- ScTlS$_2$ (space group P6$_3$/mmc): DFT (PBE) cell length a 3.804 Å, unit cell dimension c 15.00 Å, D$_{calc}$ 5.539 g/cm^3, mean distance to the closest neighbouring atom 2.760 Å, shortest nearest-neighbor distance 2.611 Å; vs expt.: a = 3.761, c = 14.942 Å (powder)
- MgZrN$_2$ (space group R-3m): DFT (PBE) cell length a 3.225 Å, unit cell dimension c 15.44 Å, D$_{calc}$ 5.141 g/cm^3, mean distance to the closest neighbouring atom 2.247 Å, shortest nearest-neighbor distance 2.230 Å
- trigonal LiNbO$_3$: DFT (PBEsol) cell length a 5.133 Å, unit cell dimension c 13.81 Å, D$_{calc}$ 4.673 g/cm^3, mean distance to the closest neighbouring atom 1.917 Å, average bond length from Li to its 6 closest atoms 2.144 Å; vs expt.: a = 5.15, c = 13.864 Å (single crystal, congruent composition, Li/Nb = 0.944), density = 4.7 g/cm³ (single crystal, Li-deficient)
- TaNbB$_2$ (space group Amm2): DFT (PBEsol) cell length a 3.148 Å, unit-cell parameter b 3.269 Å, unit cell dimension c 8.665 Å, D$_{calc}$ 11.00 g/cm^3, mean distance to the closest neighbouring atom 2.135 Å, shortest nearest-neighbor distance 1.882 Å